According to DD-RSH-CAM with spin-orbit coupling, chalcopyrite CdGeP2 [I-42d] has a computed band-gap energy of 1.70 eV. When CdGeP2 (I-42d) is measured, the band gap is 1.8 eV.

At the HSE06 level, Au2SiO3 [P41] (remark: with spin-orbit coupling) shows a formation energy ΔE_cp relative to the most competing phases of 166 meV per atom.

According to r2SCAN, ReAlSi (rhenium aluminum silicide) [No. 129] has a ΔH_f of -0.52 eV per atom.

According to r2SCAN, KW4N6 (potassium tungsten nitride) [No. 25] has a bulk elastic modulus of 153 GPa.

According to HSE06, Ba3Ti2Nb2O12 (barium titanium niobium oxide) [No. 224] has a net spin moment of 0.00 μB/atom.

At the r2SCAN level, intermetallic Rh5Pd3Sn2 [No. 166] shows a ΔH_f of -0.26 eV per atom.

At the r²SCAN+rVV10 for the defects, against the other code's G0W0 band edges level, Hg2O7Ta2 pyrochlore shows a p-type doping limit above the G0W0 VBM of 1.82 eV and an n-type Fermi-level limit below the G₀W₀ conduction band edge of -1.02 eV.

According to r²SCAN+rVV10, TeSeO4 [Pca21] has a cell volume per atom of 14.7 Å^3/atom. In experiments on TeSeO4 (P1), the volume is 15.14 Å³/atom (diffraction).

At the r2SCAN level, the (10-11) surface of LaZn3N3 (lanthanum zinc nitride) [No. 194] (remark: perhaps lowered by a distortion) shows an E_surf of 1.12 J m-2.

According to r²SCAN+rVV10, BaSe3 (barium selenide) [No. 113] has a bulk elastic modulus of 37 GPa.

According to r2SCAN, the (100) surface of Cs2BaSiO4 [Cmce] has an E_surf of 0.51 J m-2.

At the r2SCAN level, Cu2Nb3O10 [Pbcn] (remark: the magnetic order is undecided) shows a min(E_non-FM) − E_FM of 0.0 meV per magnetic atom.

According to r²SCAN+rVV10, BrF2In [No. 141] has a ΔH_f of -2.19 eV per atom.

According to r²SCAN+rVV10, KHTe2O6F2 [P-1] has a bulk elastic modulus of 32 GPa.

At the r²SCAN+rVV10 level, In12PSn10Te23Y2 [No. 44] shows a net spin moment of 0.00 μB/atom.

According to r2SCAN, Al2Cd3Ge3O12 [No. 230] has a shear modulus of 82 GPa and a Young modulus of 209 GPa.

According to HSE06, WMo2Fe3Ge3 [P3m1] has a computed direct band gap of 0.84 eV and a computed band gap with SOC of 0.61 eV.

According to HSE06+D3, Ga6Mg5S6Se9Sn [No. 157] has a net spin moment of 0.00 μB/atom.

According to r²SCAN+U, the (10-17) surface of BeNiAl4O8 (beryllium nickel aluminum oxide) [No. 166] (remark: may be polar) has an E_surf of 2.27 J m-2.

At the r²SCAN+rVV10 level, the (10-12) surface of Ba2O (barium oxide) [No. 164] shows an E_surf of 0.39 J m-2.

At the r2SCAN level, NaTaN2 (sodium tantalum nitride) [No. 146] shows a cell volume per atom of 18.7 Å^3/atom.

At the r2SCAN level, the (1 0 1) surface of GeSiSr4 [No. 123] shows a r2SCAN E_ads(NH3, molecular) of -0.68 eV.

According to RPBE, intermetallic V2GaAl20 [No. 227] (compare: mixture) has a GGA-RPBE energy gap of 0.00 eV.

According to PBEsol, ScGaW3O12 [P213] has a flatness of the Wulff polyhedron of 1 and an elongation of the Wulff shape of 1.

At the r2SCAN level, HfZrAl19B42 (hafnium zirconium aluminum boride) [No. 6] shows a shear modulus of 117 GPa and a Young modulus of 292 GPa.

According to the study of doping limits (r²SCAN+rVV10, against HSE06's band edges), CdSnN2 (cadmium tin nitride) [No. 33] has an E_pin(p-type) − E_VBM of 1.47 eV and an n-type doping limit below the conduction band minimum of -2.19 eV.

At the r2SCAN level, the (1 1 0) surface of Sc6Ta2C7 (scandium tantalum carbide) [No. 225] shows an E_surf of 1.93 J m-2.

At the r²SCANh level, WTe3O12 [P-1] shows a computed band-gap energy of 3.48 eV.

At the r2SCAN level, Ga5O15Sc3TiZn [No. 12] (remark: without LO-TO splitting) shows an ω_max(Γ) of 846 cm-1.

According to r2SCAN, the (-1 1 1) surface of Cs4Cu2Ga2Li4S3Se5 [No. 1] has an E_surf of 0.36 J m-2.

According to HSE06, BGaLi2S4 [No. 82] has a computed direct band gap of 4.04 eV, a computed band gap with SOC of 4.03 eV, a mass density of 2.66 g/cm^3 and a formation energy ΔE_cp relative to the most competing phases of 19 meV per atom.

According to r²SCAN+rVV10, LiInSe [R-3m] has a computed band-gap energy of 0.48 eV.